Computed values

r2SCAN+D4 gives Al1 Ge1 Te1 (R$\bar{3}$m, no. 166) a heat of formation of -0.33 eV atom⁻¹.
r²SCAN gives Li2 Nb1 O2 Pt1 (P$\bar{6}$m2, no. 187) a heat of formation of -1.90 eV atom⁻¹.
r²SCAN gives Bi1 Cs1 Ge2 O6 (Pm, no. 6) a magnetic moment per atom of 0.00 μ_B/atom.
rev-vdW-DF2 predicts that Bi2 O3 Pb3 (P2$_1$/m, no. 11) has a V/N of 25.4 Å3/atom.
r²SCAN predicts that Ag5 Sr1 (P6/mmm, no. 191) has a ρ(300 K) of 7.8 μΩ·cm.
linear response in PBEsol predicts that YGe (Pnma) has an electron-phonon coupling constant of 0.27.
r2SCAN, Reuss's bound at 300 K predicts that Al1 O4 Pa1 (I4$_1$/amd, no. 141) has a r2SCAN Reuss-averaged bulk modulus at 300 K of 208 GPa.
r²SCAN predicts that Ba2 O5 Zr2 (P4/mmm, no. 123) has an energy width ΔE of the transparent range above the lowest plasmon resonance of 0.00 eV, an energy width of the hyperbolic regime of 0.00 eV, a CIELAB chroma of 17, a CIELAB lightness of 54, a color coordinate a* of -1 and a CIE 1976 colour parameter b* of 17.
In the lab, Nb1 S2 Sn1 (P63/mmc) shows a volume of 20.78 Å³/atom (diffraction). PBE gives Nb1 S2 Sn1 (R$\bar{3}$m, no. 166) a V/N of 21.6 Å3/atom.
r²SCAN predicts that Mg2In2S5 (P-3m1) (remark: or more) has a m$_h$* along the heaviest direction of 50 m_e.
LDA against the same mixture predicts that Bi2 Pt1 Se4 Te1 (P3m1, no. 156) (compare: mixture) has an energy above the competing phase assemblage in the local-density approximation of 38 meV/atom.
r²SCAN predicts that Mg6 Pd1 (I4/mmm, no. 139) has an α$_{sol}$ (flat surface) of 13 %, a LSPR quality factor −ε′/ε″ (λ = 532 nm) of 3.44, a reflectivity at 532 nm of 88 % and a visible light transmission (VLT) at 10 nm film thickness of 29 %.
r²SCAN gives Fe2 Ni1 Rh1 (I4/mmm, no. 139) a maximum atomic magnetic moment μ$_{max}$ of 3.25 μB, a net magnetization of 1.85 T and an unsigned degree of spin polarisation at E$_F$ of 70 %.
Experimentally, Cl3 Lu1 (C2/m) has a density of 3.98 g/cm³ (given as specific gravity). r2SCAN+rVV10 gives Cl3 Lu1 (C2/m, no. 12) a theoretical density of 4.14 g/cm^3, a formation energy ΔE$_{cp}$ relative to the most competing phases of -1119 meV/atom and an E$_{coh}$ of 4.75 eV atom⁻¹.
r²SCAN predicts that Rb2TiO3 (P21/m) has a magnetic moment per atom of 0.00 μ_B/atom.
DD-r2SCANH with spin-orbit coupling gives ferroelectric orthorhombic ZrO$_2$ an offset of the lowest direct gap above the band gap computed with DD-r²SCANH of 0.15 eV.
r²SCAN gives Na1 O6 Sb1 Te1 (Pnn2, no. 34) a heat of formation of -1.39 eV atom⁻¹.
r2SCAN+rVV10 predicts that Cs3 F7 Hg2 (I4/mmm, no. 139) has a maximum Brillouin figure of merit n⁷p²/(ρv) of 75.4 10⁻⁹ m² s/kg, a mean refractive index change per unit pressure of 7.22 10⁻³ per GPa, a largest stress-optical coefficient of 8.3 per TPa and a maximum acousto-optic figure of merit M$_2$ for longitudinal waves of 4.96 10⁻¹⁵ s³/kg.
DD-r2SCANH with spin-orbit coupling gives Cs1 La1 S2 (R$\bar{3}$m, no. 166) a calculated E$_g$ of 4.03 eV.
r²SCAN gives K1 O4 Tl1 W1 (P$\bar{1}$, no. 2) a theoretical density of 6.09 g/cm^3, a formation energy ΔE$_{cp}$ relative to the most competing phases of 0 meV/atom and an E$_{coh}$ of 5.25 eV atom⁻¹.
r2SCAN+rVV10 predicts that B1 K1 Na2 P2 (Pnnm, no. 58) has a theoretical density of 1.74 g/cm^3, a formation energy ΔE$_{cp}$ relative to the most competing phases of 32 meV/atom and an E$_{coh}$ of 3.23 eV atom⁻¹.
r²SCAN gives Ca1 Ni1 Zn2 (Cmcm, no. 63) a calculated E$_g$ of 0.00 eV.
r²SCAN gives SmO(OH) (R3m) a theoretical density of 5.48 g/cm^3.
a learned potential predicts that ZrAl3-type Pd3In (I4/mmm) (pair: In Pd) has a lowest antisite-pair formation energy from a machine-learning interatomic potential of 0.95 eV and an energy above this structure of the most favorable alternative small-cell ordering from a machine-learned interatomic potential of 5 meV/atom.
strained cells' stresses (PBEsol) gives Er1 I1 Te1 (Pmmn, no. 59) (temperature: 300, carriers: holes, doping: 19) a longitudinal elastic modulus (AMSET input) of 30 GPa.
r2SCAN+rVV10 predicts that Bi2 Br2 Ca1 (R$\bar{3}$m, no. 166) has an effective mass of electrons of 0.08 m_e.
r²SCAN predicts that L21 Ni$_2$TiSn has a magnetic moment per atom of 0.00 μ_B/atom.
r2SCAN+rVV10, from the Fermi surface gives Ca1 N1 Pd1 (P4/mmm, no. 123) an average plasma frequency ω$_p$ of 2.31 eV.
r²SCAN predicts that Al1 Na2 Si1 (P4/nmm, no. 129) has a heat of formation of -0.08 eV atom⁻¹.
r²SCAN predicts that CsCuSe (Cmcm) has an ε$_∞$ (r2SCAN) of 4.15.
r2SCAN+rVV10 gives trigonal GeSb$_2$Te$_4$ an effective mass of electrons of 0.15 m_e.
PBEsol predicts that TiPd3Cd2H (P4/mmm) has a calculated E$_g$ of 0.00 eV.